{"compound": "OZn", "method": "first-order quasi-harmonic phonons in HSE06 (with r²SCAN's k-mesh correction)", "V(300 K) from first-order QHA with HSE06 [Å³ per atom]": 12.05, "fraction of the positive contribution to thermal expansion canceled by modes with negative Grüneisen parameters at 300 K (HSE06) [%]": 18, "experiment": "volume = 11.90 Å³/atom (293 K, diffraction)"}
{"compound": "CoAlO3", "space_group": "R3c", "method": "first-order quasi-harmonic phonons in HSE06 (with r²SCAN's k-mesh correction)", "V(300 K) from first-order QHA with HSE06 [Å³ per atom]": 8.52, "fraction of the positive contribution to thermal expansion canceled by modes with negative Grüneisen parameters at 300 K (HSE06) [%]": 0.00}
{"compound": "rhombohedral BeO4SiZn", "space_group": "R3, #146", "method": "first-order quasi-harmonic phonons in HSE06 (with r²SCAN's k-mesh correction)", "V(300 K) from first-order QHA with HSE06 [Å³ per atom]": 10.57, "fraction of the positive contribution to thermal expansion canceled by modes with negative Grüneisen parameters at 300 K (HSE06) [%]": 15}